DFT results

Compound & Symmetry & System & Functional & Volume [Å³/atom] & experiment \\
\hline
Pb$_2$AlTaO$_6$ & P4/mmm & under biaxial strain of +0.5% in the (001) plane & PET-OMAD-S+D3(BJ) (machine-learned potential) & 12.0 & - \\
ordered Ga$_{0.5}$Al$_{0.5}$As & P3m1 & at p = 1.5 GPa & PBE+D3(BJ) & 22.5 & - \\
AgCuGeSe$_3$ & Cm & - & SevenNet-l3i5 (machine-learned potential) & 24.4 & - \\
hexagonal diamond (carbon) & - & - & DFT (PBEsol) & 5.6 & volume 5.56 Å³/atom (diffraction) \\